Calculated properties

Experiment gives unstrained CuAlO2 (delafossite, R-3m) a highest zone-centre phonon of 767 cm⁻¹ (powder, Raman spectroscopy). 3R-copper aluminum oxide (biaxially strained by -0.5% in the (0001) plane) was studied in rigid-ion Morse (force field) (remark: without LO-TO splitting), where its maximum zone-center phonon frequency (no LO-TO splitting) equals 950 1/cm.
NbWMo$_{2}$ in Cmmm, orthorhombic was studied in PET-OMAD-S (machine-learned potential) (remark: without LO-TO splitting), where its maximum zone-center phonon frequency (no LO-TO splitting) equals 241 1/cm.